DFT results

GaTe, two-dimensional crystal by r2SCAN meta-GGA (remark: without LO-TO splitting) -> top optical phonon 290 cm-1
ordered Mg₀.₅Zn₀.₅Se (P3m1) by DFT (PBEsol) (remark: without LO-TO splitting) -> top optical phonon 331 cm-1
Li₂TaNbO₆ (P4mm) by DFT (PBE) (remark: without LO-TO splitting) -> top optical phonon 925 cm-1
layered perovskite Sr₂TiO₄, biaxial ε∥ = +1.5%, (100) plane by r2SCAN meta-GGA (remark: doubtful; without LO-TO splitting) -> top optical phonon 551 cm-1; vs experiment: unstrained Sr2TiO4 (I4/mmm): highest zone-centre phonon = 578 cm⁻¹ (powder, Raman)
InAlPAs (R3m), (0001) biaxial strain, ε∥ = +3%, ε⊥ = 0 by GFN1-xTB (tight binding) (remark: without LO-TO splitting) -> top optical phonon 321 cm-1
alpha-Zr, biaxial ε∥ = -3%, (10-10) plane by EAM (force field) (remark: without LO-TO splitting) -> top optical phonon 188 cm-1
tetragonal MgF₂, biaxial ε∥ = +0.5%, (001) plane by DFT (PBEsol) (remark: without LO-TO splitting) -> top optical phonon 500 cm-1; vs experiment: unstrained MgF2 (rutile, P42/mnm): highest zone-centre phonon = 511.2 cm⁻¹ (single crystal, 300 K, Raman spectroscopy)
Ni₂PtPd (I4/mmm) by EAM (force field) (remark: without LO-TO splitting) -> top optical phonon 258 cm-1
ZrSn₂SiO₈ (Cmm2) by MACE-MPA-0 (machine-learned potential) (remark: without LO-TO splitting) -> top optical phonon 774 cm-1
LiAg₂Al₂ (P4/nmm) by PET-OMAD-S (machine-learned potential) (remark: without LO-TO splitting) -> top optical phonon 323 cm-1
GeSe, sheet by DFT (PBE) (remark: without LO-TO splitting) -> top optical phonon 232 cm-1
CdIn₂Te₄ (I-4), lattice fixed to that of CdGa₂Te₄ by DFT-LDA (remark: without LO-TO splitting) -> top optical phonon 197 cm-1; vs experiment: unstrained CdIn2Te4 (I-42m): highest zone-centre phonon = 169 cm⁻¹ (infrared reflectivity)
anatase TiO₂ (I4₁/amd), uniaxial strain ε = -2% along [110] by DFT (PBEsol) (remark: without LO-TO splitting) -> top optical phonon 642 cm-1; vs experiment: unstrained TiO2 (anatase, I41/amd): highest zone-centre phonon = 639 cm⁻¹ (powder, Raman)
O'3-NaNiO2 (C2/m) by DFT (PBE) (remark: without LO-TO splitting) -> top optical phonon 558 cm-1
HfZrS₃Se (P3m1), biaxial ε∥ = +1.2%, (0001) plane by MACE-MPA-0+D3(BJ) (machine-learned potential) (remark: without LO-TO splitting) -> top optical phonon 316 cm-1
TlAgI₂ (P4/mmm) by MACE-MPA-0 (machine-learned potential) (remark: without LO-TO splitting) -> top optical phonon 102 cm-1